| compound | symmetry | theory | result | experiment |
|---|---|---|---|---|
| NaPt3B | P6/mmm, no. 191 | linear response in PBEsol | EPC constant λ 0.21 | - |
| Ba2CaUO6 | R-3, no. 148 | DFT-r2SCAN | total magnetic moment per atom 0.00 Bohr magnetons per atom | - |
| NaLu2NbO6 | Pnnm, no. 58 | DFT-HSE06 | computed Eg 4.93 eV | - |
| LiBiTe2 | P63mc, no. 186 | r2SCAN+rVV10 | density ρ 6.67 g/cm3; energy above the lowest-energy combination of other phases 7 meV atom⁻¹; cohesive energy per atom 2.90 eV atom⁻¹ | - |
| LuAP (LuAlO3) | - | DD-RSH-CAM with spin-orbit coupling | computed Eg 9.09 eV | - |
| C14 ZrOs2 | - | DFT-r2SCAN | mean atomic volume 16.7 A^3/atom | volume 16.57 Å³/atom (diffraction) |
| La2CrO5 | Pnma, no. 62 | r2SCAN+U | total magnetic moment per atom 0.00 Bohr magnetons per atom | - |
| Y(BH4)Br2 | I222, no. 23 | r2SCAN+rVV10 | energy above the lowest-energy combination of other phases 29 meV atom⁻¹ | - |
| SrYbCuS3 | Cmcm, no. 63 | DFT-HSE06 | computed Eg (direct) 1.55 eV | - |
| Cs2As3 | Fmmm, no. 69 | r2SCAN+rVV10 | formation energy from the elements -0.59 eV atom⁻¹ | - |
| Mn2Rh5AlB2 | P4/mbm, no. 127 | DFT-r2SCAN | total magnetic moment per atom 0.00 Bohr magnetons per atom | - |
| Ta4C3N | Pm-3m | DFT-r2SCAN | total magnetic moment per atom 0.00 Bohr magnetons per atom | - |